LaRu3Ni2 in P6/mmm was studied in DFT-PBEsol, where its enthalpy of formation equals 0.0 eV per atom. N in C2/c (at 2 GPa) was studied in r2SCAN+D3(BJ), where its hole effective mass (harmonic mean over directions) equals 3.467 m0. NbCuS3 in P2_1/m, no. 11 was studied in rev-vdW-DF2, where its V/N equals 17 Å³ per atom. Within DFT-PBEsol, wurtzite zinc sulfide in P6_3mc, no. 186 (remark: without LO-TO splitting) is found to have a highest phonon wavenumber at q = 0 (without LO–TO splitting) of 338 cm^-1. Experiment gives ZnS (F-43m) a highest zone-centre phonon of 277 cm⁻¹ (Raman scattering at room temperature). Within DFT (LDA), carbon ditelluride in Pa-3, no. 205 is found to have a V/N of 31 Å³ per atom. Within DFT-HSE06, CrAsS4 in C2/m, no. 12 (initial symmetry C2/m, configuration 2) is found to have a theoretical electronic band gap of 0.0 eV. Within RS-DDH, CuAg2F4 in Cmce, no. 64 (under biaxial strain of +1% in the (001) plane, other dimensions fixed) is found to have a theoretical electronic band gap of 3.6 eV. Within HSE06+BSE, naphthalene (C10H8) (under 1 GPa pressure) is found to have an E_b^exc of the direct-exciton ground state of 1.164 eV, an E_opt (first bright exciton) of 3.218 eV and a BSE refractive index at 589 nm of 2.025.